Simulation summary

| Compound | Symmetry | System | experiment | Functional | Remark | Result |
|---|---|---|---|---|---|---|
| LiTa6C6F2 | P-4m2 | - | - | r2SCAN | - | shear modulus 124 GPa; Young's modulus 312 GPa |
| trigonal SiO2 (10-10) with an α-CaF2 (110) overlayer | - | - | - | r²SCAN+rVV10 | - | shortest distance across 1.60 Å |
| tetragonal BiOCl (001)/tetragonal BiOI (001) stack | - | - | - | r²SCAN+rVV10 with HSE06 band edges | - | valence offset (film less substrate) -1.02 eV; conduction offset (film less substrate) 0.327 eV |
| Sr3Sc2O6 | I4/mmm | (102) surface | - | r2SCAN | - | surface energy 1.01 J/m² |
| trigonal SnSe2 (0001)/benitoite-type BaTiSi3O9 (0001) stack | - | - | - | r²SCAN+rVV10 with HSE06 band edges | - | valence offset (film less substrate) 1.73 eV; conduction offset (film less substrate) -2.07 eV |
| P63/mmc Na3P(10-10) on I4/mmm Li2CN2(101) | - | - | - | r²SCAN+rVV10 | - | work of separation 0.318 J/m²; shortest distance across 2.51 Å; interface dipole 0.0152 eV |
| cubic SiGe (110) with a double perovskite Ca3WO6 (010) overlayer | - | - | - | r²SCAN+rVV10 | - | work of separation 1.77 J/m²; shortest distance across 1.70 Å; interface dipole -1.91 eV |
| R-3m MgB9N(0001) on I-4 InPS4(100) | - | - | - | r²SCAN+rVV10 | - | work of separation 1.28 J/m²; shortest distance across 1.89 Å; interface dipole -0.799 eV |
| Mo on InGaAs2(001) | - | - | - | r2SCAN | - | interface energy 1.19 J/m² |
| cubic PbS (110) with a tetragonal Dy2O2Te (103) overlayer | - | - | - | r²SCAN+rVV10 | - | work of separation 0.749 J/m²; shortest distance across 2.58 Å; interface dipole 0.159 eV |
| face-centered cubic Au (111)/cubic BeS (100), coincidence cell 2 | - | - | - | r²SCAN+rVV10 with HSE06 band edges | this method failed a lab check: a barrier's change between two metals on one substrate | electron barrier 2.67 eV; hole barrier 1.40 eV |
| tetragonal SnO2 (100) with a hexagonal Co (10-11) overlayer | - | - | - | r²SCAN+rVV10 | - | shortest distance across 1.87 Å; interface dipole -1.45 eV |
| tetragonal Cu2ZnGeSe4 (001) with a cubic ZnSe (100) overlayer | - | - | - | r²SCAN+rVV10 | - | work of separation 1.13 J/m²; shortest distance across 2.37 Å; interface dipole 0.608 eV |
| Pm-3m KZnF3(100) on Pm-3m BaZrO3(100) | - | - | - | r²SCAN+rVV10 with HSE06 band edges | - | valence offset (film less substrate) -2.04 eV; conduction offset (film less substrate) -0.341 eV |
| junction between Ge and MgS0.9375Te0.0625 (substrate: GaAs(110)) | - | - | - | HSE06 with spin–orbit coupling | this method failed a lab check: barrier for electrons | electron barrier from the first layer into the second 0.473 eV |
| cubic BaTe (100) with a cubic LiBr (100) overlayer | - | - | - | r²SCAN+rVV10 | - | work of separation 0.299 J/m²; shortest distance across 2.88 Å; interface dipole 0.627 eV |
| Fe (110) bonded to Mg2SiO4 (100) | - | - | - | r²SCAN+rVV10 | - | spacing 2.13 Å |
| rhombohedral Al2O3 (0001)/orthorhombic V2MoO8 (010) stack | - | - | - | r²SCAN+rVV10 with HSE06 band edges | - | valence offset (film less substrate) 0.658 eV; conduction offset (film less substrate) 6.91 eV |
| 1L-MoSe2/1L-MoTe2 | - | - | - | HSE06 with r²SCAN's spin-orbit shift | - | calculated lower sheet's gap 1.37 eV; calculated upper sheet's gap 1.79 eV |
| Pm-3m ScRh3(100) on P42/nmc ZrO2(001) | - | - | - | r²SCAN+rVV10 | this method failed a lab check: work of separation | work of separation 2.34 J/m² |
| Nb2IrB2 | Cmmm | - | - | PBEsol | - | calculated band gap 0.00 eV |
| I-42d CuInS2(101) on Pnma YCuS2(100) | - | - | - | r²SCAN+rVV10 with HSE06 band edges | - | valence offset (film less substrate) 0.645 eV; conduction offset (film less substrate) -0.818 eV |
| orthorhombic Rb2Se3 (010) with a cubic LiCl (100) overlayer | - | - | - | r²SCAN+rVV10 | - | work of separation 0.315 J/m²; shortest distance across 2.62 Å; interface dipole 0.896 eV |
| CrB-type NiB (010) with a face-centered cubic Pt (100) overlayer, coincidence cell 4 | - | - | - | r²SCAN+rVV10 | - | work of separation 3.59 J/m²; shortest distance across 2.18 Å; contact potential 0.649 eV |
| NbO-type WN | - | - | WN (P-6m2): volume = 10.23 Å³/atom (diffraction) | r2SCAN | - | volume 11.5 Å³ per atom |
| 1L-PtTeSe/1L-MoSe2 | - | - | - | r²SCAN+rVV10 | - | binding energy 16.3 meV/Å²; spacing 3.46 Å; interface dipole 0.124 eV |
| 1L-SnSe2/1L-GaSe | - | - | - | r²SCAN+rVV10 | - | binding energy 12.3 meV/Å²; spacing 3.60 Å; interface dipole 0.0459 eV |
| TeO3 | P-31c | - | - | HSE06 with spin-orbit coupling where it matters, over all directions | - | mean electron effective mass 0.33 electron masses |
| cubic NaCl (100)/cubic PbTiO3 (100) stack | - | - | - | r²SCAN+rVV10 with HSE06 band edges | - | valence offset (film less substrate) -0.897 eV; conduction offset (film less substrate) 3.08 eV |
| Fm-3m TiN(100) on I4/mmm HfH2(101) | - | - | - | r²SCAN+rVV10 | - | work of separation 2.02 J/m²; shortest distance across 1.98 Å; contact potential -0.994 eV |
| orthorhombic MoO3 (100) with an orthorhombic YGe3 (021) overlayer | - | - | - | r²SCAN+rVV10 | - | shortest distance across 1.85 Å; interface dipole -2.02 eV |
| ZrSeS on MoSSe | - | - | - | r²SCAN+rVV10 with HSE06 band edges | this method failed a lab check: barrier for holes | hole barrier from the lower sheet into the upper 0.628 eV |